Compound	Space group	Method	Result	experiment
NaAlTe2	I4/mcm	r²SCAN and r²SCAN+rVV10	high-frequency dielectric constant ε∞ 6.62; ionic dielectric constant 7.73; real part of the refractive index 2.57; birefringence Δn 0.293; below-bandgap Fresnel reflectance 0.194; optical polarizability 17.8 Å³ per formula unit	-
Ti(SeO3)2	P2_1/c	HSE06	high-frequency dielectric constant ε∞ 3.98; real part of the refractive index 2.00; birefringence Δn 0.206; below-bandgap Fresnel reflectance 0.110; optical polarizability 15.1 Å³ per formula unit	-
silver tetrafluoroaurate	Fddd	r²SCAN	high-frequency dielectric constant ε∞ 3.47; ionic dielectric constant 2.78; real part of the refractive index 1.86; birefringence Δn 0.388; below-bandgap Fresnel reflectance 0.091; optical polarizability 9.72 Å³ per formula unit	-
β-K2SO4-type caesium selenate	-	r²SCAN	high-frequency dielectric constant ε∞ 2.57; ionic dielectric constant 4.41; real part of the refractive index 1.60; birefringence Δn 0.003; below-bandgap Fresnel reflectance 0.054; optical polarizability 12.5 Å³ per formula unit	refractive index 1.595
1T-HfS2	P-3m1	r²SCAN and r²SCAN+rVV10	high-frequency dielectric constant ε∞ 7.51; ionic dielectric constant 17.8; real part of the refractive index 2.74; birefringence Δn 0.787; below-bandgap Fresnel reflectance 0.217; optical polarizability 11.0 Å³ per formula unit	electronic permittivity 6.2 (in the basal plane), refractive index 2.49
InB4O7	Pmn21	HSE06	high-frequency dielectric constant ε∞ 3.86; real part of the refractive index 1.96; birefringence Δn 0.047; below-bandgap Fresnel reflectance 0.106; optical polarizability 11.8 Å³ per formula unit	-
wurtz-stannite Ag2ZnSiS4	-	r²SCAN	high-frequency dielectric constant ε∞ 5.81; ionic dielectric constant 2.67; real part of the refractive index 2.41; birefringence Δn 0.100; below-bandgap Fresnel reflectance 0.171; optical polarizability 24.4 Å³ per formula unit	-
BiIn2GaS6	P2_1/m	r²SCAN and r²SCAN+rVV10	high-frequency dielectric constant ε∞ 7.18; ionic dielectric constant 11.5; real part of the refractive index 2.68; birefringence Δn 0.242; below-bandgap Fresnel reflectance 0.208; optical polarizability 37.4 Å³ per formula unit	-
Ag2GaAlO4	I-4	HSE06	high-frequency dielectric constant ε∞ 3.75; real part of the refractive index 1.94; birefringence Δn 0.030; below-bandgap Fresnel reflectance 0.102; optical polarizability 11.9 Å³ per formula unit	-
SrCaZnP2	Cmc21	r²SCAN	high-frequency dielectric constant ε∞ 8.28; ionic dielectric constant 7.32; real part of the refractive index 2.88; birefringence Δn 0.076; below-bandgap Fresnel reflectance 0.234; optical polarizability 19.7 Å³ per formula unit	-
C4H6CuO5	Pmn2_1	HSE06	high-frequency dielectric constant ε∞ 2.68; real part of the refractive index 1.64; birefringence Δn 0.089; below-bandgap Fresnel reflectance 0.058; optical polarizability 11.9 Å³ per formula unit	-
Ba2WF8	C2/m	HSE06	high-frequency dielectric constant ε∞ 2.18; real part of the refractive index 1.48; birefringence Δn 0.050; below-bandgap Fresnel reflectance 0.037; optical polarizability 13.6 Å³ per formula unit	-
Rb2AgBr3	Pnma	r²SCAN and r²SCAN+rVV10	high-frequency dielectric constant ε∞ 2.98; ionic dielectric constant 2.42; real part of the refractive index 1.73; birefringence Δn 0.037; below-bandgap Fresnel reflectance 0.071; optical polarizability 19.3 Å³ per formula unit	-
BaCuFeF7	Cc	HSE06	high-frequency dielectric constant ε∞ 2.51; real part of the refractive index 1.58; birefringence Δn 0.027; below-bandgap Fresnel reflectance 0.051; optical polarizability 10.5 Å³ per formula unit	-
trirutile LiNbWO6	-	HSE06	high-frequency dielectric constant ε∞ 4.60; real part of the refractive index 2.15; birefringence Δn 0.212; below-bandgap Fresnel reflectance 0.133; optical polarizability 13.3 Å³ per formula unit	-
Cu2CdO4	I4_1/amd	r²SCAN	high-frequency dielectric constant ε∞ 6.71; ionic dielectric constant 7.84; real part of the refractive index 2.59; birefringence Δn 0.780; below-bandgap Fresnel reflectance 0.196; optical polarizability 13.4 Å³ per formula unit	-